{"compound": "Pb2CdSeTe2", "space_group": "P3m1", "system": "(11-20) surface, 6.6 Å film", "method": "HISS", "theoretical smallest direct gap [eV]": 1.434}
{"compound": "(100) CuYS2 surface", "space_group": "Pnma", "system": "film 19.9 angstroms in thickness", "method": "HSE06", "theoretical smallest direct gap [eV]": 2.820}
{"compound": "(110) ZnMg2N2 surface", "space_group": "I4/mmm", "system": "film 13.3 angstroms in thickness", "method": "r2SCAN+D3(BJ)-ATM", "theoretical smallest direct gap [eV]": 1.178}
{"compound": "zinc-blende AlAs", "space_group": "F-43m", "system": "(110) surface, 4.0 Å film", "observed": "bulk AlAs (zincblende, F-43m): smallest direct gap 2.95 eV (300 K)", "method": "PBEsol", "theoretical smallest direct gap [eV]": 2.064}
{"compound": "PbZnTe2", "space_group": "P3m1", "system": "sheet, 1 layer", "method": "HSE06+D3", "theoretical smallest direct gap [eV]": 2.114, "hole mass (harmonic mean over directions) [m_e]": 0.995}
{"compound": "(11-20) BiGaCsH surface", "space_group": "P3m1", "system": "film 13.6 angstroms in thickness", "method": "LDA", "theoretical smallest direct gap [eV]": 1.039}
{"compound": "(100) AuKCl2 surface", "space_group": "C2/m", "system": "film 4.1 angstroms in thickness", "method": "HISS+SOC", "theoretical smallest direct gap [eV]": 5.772}
{"compound": "NaAcTe2", "space_group": "R-3m", "system": "(11-20) surface, 9.4 Å film", "method": "HSE06", "theoretical smallest direct gap [eV]": 2.500}
{"compound": "Al2CuAgTe4", "space_group": "I-42m", "method": "HSE06", "theoretical smallest direct gap [eV]": 1.482, "hole mass (harmonic mean over directions) [m_e]": 0.297}
{"compound": "(11-20) InGeGaTe3 surface", "space_group": "P3m1", "system": "film 4.2 angstroms in thickness", "method": "HSE06", "theoretical smallest direct gap [eV]": 1.089}
{"compound": "(001) pseudo-scheelite CsO4I surface", "system": "film 21.6 angstroms in thickness", "method": "HSE06", "theoretical smallest direct gap [eV]": 4.824}
{"compound": "(100) ordered PbS0.6Se0.4 surface", "space_group": "C2/m", "system": "film 12.2 angstroms in thickness", "method": "r2SCAN+SOC", "theoretical smallest direct gap [eV]": 0.963}
{"compound": "(11-20) SnLiCsCl6 surface", "space_group": "P312", "system": "film 6.5 angstroms in thickness", "method": "HSE06", "theoretical smallest direct gap [eV]": 4.496}
{"compound": "SnS2", "space_group": "R-3m", "system": "sheet, 2 layers", "observed": "bulk SnS2 (CdI2 type (C6), P-3m1): smallest direct gap 2.88 eV (direct transition, optical absorption)", "method": "rVV10", "theoretical smallest direct gap [eV]": 1.493}
{"compound": "(010) Sc2Te3 surface", "space_group": "P2_1/m", "system": "film 10.1 angstroms in thickness", "method": "LDA", "theoretical smallest direct gap [eV]": 0.753}
{"compound": "In2SiS2Se", "space_group": "P-1", "system": "sheet, 2 layers", "method": "HSE06", "theoretical smallest direct gap [eV]": 2.153}
{"compound": "(010) ordered Sr0.2Ca0.8O surface", "space_group": "C2/m", "system": "film 3.4 angstroms in thickness", "method": "HSE06", "theoretical smallest direct gap [eV]": 3.345}
{"compound": "(100) HgS surface", "space_group": "P4_2/mnm", "system": "film 14.3 angstroms in thickness", "observed": "bulk HgS (red, P3121): band gap 2.07 eV", "method": "HSE06", "theoretical smallest direct gap [eV]": 1.093}
{"compound": "(100) KBH4 surface", "space_group": "P4_2/nmc", "system": "film 9.3 angstroms in thickness", "method": "PBEsol+D3(BJ)", "theoretical smallest direct gap [eV]": 5.840}
{"compound": "Cs2BaSn2S4", "space_group": "C2/m", "system": "(010) surface, 4.1 Å film", "method": "HISS", "theoretical smallest direct gap [eV]": 2.096}
{"compound": "(001) AlSiP3 surface", "space_group": "Pnma", "system": "film 6.1 angstroms in thickness", "method": "HSE06", "theoretical smallest direct gap [eV]": 2.106}
{"compound": "(100) ordered GaP0.2As0.8 surface", "space_group": "I-4m2", "system": "film 7.9 angstroms in thickness", "observed": "bulk GaP0.2As0.8 (alloy, F-43m): band gap 1.62 eV (300 K)", "method": "HSE06", "theoretical smallest direct gap [eV]": 1.951}
{"compound": "SnHfO4", "system": "thin film exposing the (001) face, around 10 Å in thickness, indices relative to the ordered structure's axes", "method": "HSE06", "theoretical smallest direct gap [eV]": 3.994}
{"compound": "CdZn2O3", "space_group": "I-4m2", "method": "WC", "theoretical smallest direct gap [eV]": 0.237}